First-principles data

hexagonal Cu5W (P6322, #182), 12 GPa by r2SCAN meta-GGA -> change in volume -5.422 %
rhombohedral Zn7CdTe8 (R3m, #160), under biaxial strain of +1% in the (0001) plane by PBE+D4 -> hole mass (harmonic mean over directions) 0.265 m_e
rhombohedral Hf2ZrN4 (R3m, #160) by DFT (PBEsol) -> bulk modulus 224 GPa
PbHfO3 (R3m) by DFT (PBE) -> volume 14.6 Å³/atom; vs experiment: PbHfO3 (Pbam): volume 14.12 Å³/atom (diffraction)